First-principles data

Cd₄MgSe₂Te₃ (R3m, No. 160) / r2SCAN / reciprocal of the direction-averaged inverse hole effective mass: 0.312 m₀
Ti₂WO₆(101̄0) surface (P3̄1m, No. 162), 8.6 Å thick / r2SCAN / DOS within ~0.2 eV of E_F: 0.323 states/eV per atom / spin polarisation of the electronic states near the Fermi level: 89.47 % / max. atomic spin moment m_s: 0.681 μ_B
VSe₅, point defect Mo_V in a sheet, 1 out of 6 / TM / spin polarisation of the electronic states near the Fermi level: 11.20 % / net spin magnetic moment per cell: 5.438 μ_B / max. atomic spin moment m_s: 1.115 μ_B
hexagonal WO3 (P6/mmm), Hf substituting for W, 16.7% Hf / SOGGA (remark: doubtful: the moment doesn't fit the electron count, so bands are partly filled on this k-mesh) / theoretical width of the largest electronic gap close to E_F: 0.596 eV / theoretical E_gap (HOMO-LUMO): 0.000 eV; vs experiment: WO3 (hexagonal, P6/mmm): band gap = 2.74 eV (nanostructure, UV-vis diffuse reflectance)
CdHg3ZnSe5 (Imm2), Cl substituting for Se (site 4 of 5), 1 in 15 / WC (remark: doubtful: it includes the strain energy of another functional's geometry) / substitutional energy: 0.15 eV
WMo3Cu2Al10 (Cmmm), Ta substituting for Mo (next to 12 Al), 1 in 6 / r2SCAN / DOS within ~0.4 eV of E_F: 0.189 states/eV per atom
Al₄Ni₂RhIr(112̄0) surface (R3̄m, No. 166), 8.3 Å thick / PBEsol / DOS within ~0.2 eV of E_F: 0.413 states/eV per atom
HgTl (Pm-3m) / r2SCAN / DOS within ~0.2 eV of E_F: 0.510 states/eV per atom / mean carrier speed at the Fermi energy: 11.29 10⁵ m/s